DFT results

Compound & Space group & Method & Result & observed \\
\hline
C24H32Lu2O22 & P-1 & r²SCAN+rVV10 & field gradient Vzz (Lu) 4.65 ×10²¹ V/m²; field gradient's asymmetry (Lu) 0.84; quadrupole coupling size (Lu) 393 MHz; highest NQR line (Lu) 77.8 MHz & - \\
ordered V₂Ge₀.₅Si₀.₅C & P-6m2 & r2SCAN meta-GGA & field gradient Vzz (C) 0.01 ×10²¹ V/m² & - \\
antimony(III) oxyfluoride & Pnma & r²SCAN+rVV10 & electrons per atom (filled shells, Sb 5s) 1.6; band centre from the valence band top (filled shells, Sb 5s) -5.84 eV; electrons per atom (filled shells, Sb 5p) 1.4; band centre from the valence band top (filled shells, Sb 5p) -3.73 eV; electrons per atom (filled shells, O 2p) 5.0; band centre from the valence band top (filled shells, O 2p) -3.31 eV & - \\
tin monoxide & I4/m & r²SCAN with spin–orbit coupling & valence spin splitting 0.00 meV; valence spin splitting coefficient α 0.00 eV Å; conduction spin splitting 0.00 meV; conduction spin splitting coefficient α 0.00 eV Å & - \\
NASICON-type BaZr₄(PO₄)₆ & - & HSE06 hybrid DFT & computed band gap 6.43 eV & - \\
Co₂NiGe₂ & Pmma & r2SCAN meta-GGA & nearest neighbours (Co–Ge) 2.33 Å; nearest neighbours (Ni–Ni) 2.46 Å & - \\
Sc₃ZnGa₃ & C2/m & r2SCAN meta-GGA & elastic constant (C46) 2.7 GPa & - \\
PbMnIn₂Br₆ & P2₁/c & r²SCAN+U+rVV10 & largest spin moment within a sphere 4.55 μB; best other order less best altermagnet -1.4 meV per magnetic atom & - \\
Ra₂Ge & Pnma & r2SCAN meta-GGA & reflectance (450 nm) 50 %; reflectance (550 nm) 49 %; reflectance (633 nm) 53 %; reflectance (650 nm) 53 % & - \\
C₆H₁₄N₂ & P2₁/c & r²SCAN with spin–orbit coupling & r2SCAN gap with the coupling 4.94 eV & - \\
MoFeGaC & P-3m1 & r2SCAN meta-GGA & electrons per atom (filled shells, Ga 4p) 2.2; band centre from the Fermi level (filled shells, Ga 4p) -4.04 eV; electrons per atom (filled shells, C 2p) 3.2; band centre from the Fermi level (filled shells, C 2p) -5.69 eV & - \\
VNi₄Al₅ & P4/mmm & r2SCAN meta-GGA & bulk modulus 155 GPa & - \\
NaMn(SeO4)2 & C2/m & r2SCAN meta-GGA & mean electron mass 9.90 electron masses & - \\
Sc₆Ge₂SbTe₃ & C2/m & r2SCAN meta-GGA & elastic constant (C46) -6.1 GPa & - \\
Ba₃SrMg & Pm-3m & r2SCAN meta-GGA & states at the Fermi level 0.94 per eV per atom & - \\
Ba₄Mn₂PtO₁₀ & Cmce & r²SCAN+U shifted to the HSE06 gap & refractive index at 589 nm (along a) 2.24; refractive index at 589 nm (along b) 2.32; refractive index at 589 nm (along c) 2.32 & - \\
stillwellite-type lanthanum borogermanate & P3₁ & HSE06 hybrid DFT & computed least direct gap 6.10 eV; computed band gap with spin-orbit coupling 6.09 eV & - \\
Ag₃HfBr₂F₆ & C2/m & r2SCAN meta-GGA & mean Bader charge (Ag) 0.78 e; mean Bader charge (Hf) 2.90 e; mean Bader charge (Br) -0.33 e; mean Bader charge (F) -0.76 e & - \\
lithium peroxide & P-6m2 & r2SCAN meta-GGA & bulk modulus 80 GPa & Li2O2 (P63/mmc): bulk modulus = 94.77 GPa (powder, synchrotron XRD in a diamond anvil cell to 57 GPa) \\
FeOsO₄ & I4₁md & r²SCAN+U & distance to the next valence band of its spin 0.32 eV & - \\
K₂CeSnSe₄ & P2/m & r²SCAN+rVV10 & hole mass (at 5° from a) 0.61 m_e; hole mass (along b) 2.8 m_e; hole mass (at 5° from the normal to the ab plane) 10 m_e & - \\
PuOCl & R-3m & r²SCAN+rVV10 shifted to the HSE06 gap & refractive index at 589 nm (across c) 2.20; refractive index at 589 nm (along c) 1.97 & - \\
Ca2Mg3Ag2 & C2/m & r2SCAN meta-GGA & electrons per atom (filled shells, Ag 4d) 9.9; band centre from the Fermi level (filled shells, Ag 4d) -5.27 eV & - \\
BiFeO3 & C2/c & r²SCAN+U & mean electron mass 3.10 electron masses & - \\
Cs₃NbF₆ & P-1 & r2SCAN meta-GGA & mean Bader charge (Cs) 0.92 e; mean Bader charge (Nb) 2.19 e; mean Bader charge (F) -0.82 e & - \\
MoO(AsO₄) & P4/n & r²SCAN+U+rVV10 shifted to the HSE06 gap & onset of direct absorption at 1 per μm 2.88 eV; computed onset above band gap 0.07 eV; onset of direct absorption at 10 per μm 4.58 eV; direct absorption at 589 nm 0.00 per μm; efficiency of an ideal solar cell 0.5 μm thick by direct absorption 5.9 % & - \\
C₄H₂₀Cl₄CoN₂O₄ & P-1 & r²SCAN+U+rVV10 & elastic constant (C45) 0.9 GPa; elastic constant (C46) 1.2 GPa; elastic constant (C56) -0.5 GPa & - \\
Sr(OH)Br & C2/m & HSE06 hybrid DFT & computed band gap 5.75 eV & - \\
CsFe(SO4)2 & P-3 & r²SCAN+U & electrons per atom (filled shells, Cs 5p) 6.0; band centre from the valence band top (filled shells, Cs 5p) -5.33 eV; electrons per atom (filled shells, Fe 3d) 5.6; band centre from the valence band top (filled shells, Fe 3d) -5.83 eV; electrons per atom (filled shells, S 3p) 1.2; band centre from the valence band top (filled shells, S 3p) -6.02 eV & - \\
Sc₅Al & Cmmm & r2SCAN meta-GGA & resistivity times mean free path along worst axis 56.7 ×10⁻¹⁶ Ω m² & - \\
SrAcTcN₄ & P2₁/m & r2SCAN meta-GGA & gap slope with pressure -68.5 meV/GPa; computed gap slope with log volume 2.80 eV; hydrostatic bulk modulus 40.8 GPa & - \\
Cs₂Br₅Cl₁₂ & C2/m & r²SCAN+rVV10 & hole mass (along b) 9.4 m_e; hole mass (along a) 10 m_e; hole mass (normal to the ab plane) 32 m_e & - \\